With HSE, we obtain for a substitutional Cd impurity at the Mg site in orthorhombic MgGeN$_{2}$ (12.5% Cd) a calculated largest energy gap near the Fermi level of 3.850 eV and a calculated HOMO-LUMO energy gap ΔE$_{HL}$ of 3.850 eV. As measured, MgGeN2 (Pna21) has a band gap of 4.28 eV (film, optical transmittance).